When rhombohedral NaSbSe₂ (R-3m, No. 166) is calculated with r2SCAN+rVV10, the V/N is 25 Å³/atom. When In2GeS (I-42d) is calculated with r2SCAN+rVV10, the V/N is 27 Å³/atom. We ran r2SCAN on orthorhombic Ga₁₃Nb₅ (Cmmm, No. 65) and found that its V/N is 16 Å³/atom. As measured, it has a volume of 15.99 Å³/atom (diffraction). We ran r2SCAN on Cu2O (Fm-3m) and found that its V/N is 11 Å³/atom. In experiments on Cu2O (Pn-3m), the volume is 12.96 Å³/atom (diffraction).